Simulation summary

| formula | symmetry | lab value | theory | volume per atom [Å3/atom] |
|---|---|---|---|---|
| BaPt$_2$Zn$_2$ | I4/mmm, no. 139 | - | r2SCAN | 21 |
| Cd$_5$HgSe$_6$ | P31m, no. 157 | - | PET-OMAD-S+D3(BJ) (machine-learned potential) | 27 |
| In$_2$CoNiSb$_2$ | R3m, no. 160 | - | MACE-MPA-0 (machine-learned potential) | 20 |
| MgLaCuP$_2$ | P3m1, no. 156 | - | PBEsol | 20 |
| Y7Pd2Se2 | Imm2 | - | PBEsol | 25 |
| Ni2Cu5 | Immm | - | PBEsol | 11 |
| In4PAs3 | Cm | - | SevenNet-0 (machine-learned potential) | 29 |
| TiW$_2$NbO$_8$ | Cmm2, no. 35 | - | PBEsol | 11 |
| orthorhombic-I HfO2 | Pbca | volume = 11.04 Å³/atom (diffraction) | r2SCAN | 11 |
| CaYPt$_4$In$_2$ | P$\bar{6}$m2, no. 187 | - | r2SCAN | 20 |
| SnSiO4 | Pmmm | - | PBEsol | 10 |
| lead hafnate | P2$_1$/m, no. 11 | PbHfO3 (Pbam): volume = 14.12 Å³/atom (diffraction) | PBEsol | 15 |
| Y$_2$Rh$_2$Au | P4/mbm, no. 127 | - | PET-OMat-S (machine-learned potential) | 20 |
| Zr2Nb2Pd | I4/mmm | - | MACE-MPA-0 (machine-learned potential) | 19 |
| In3Bi3Se8 | R-3m | - | r2SCAN | 31 |
| Zn4P2BrCl | I-4 | - | AM05 | 23 |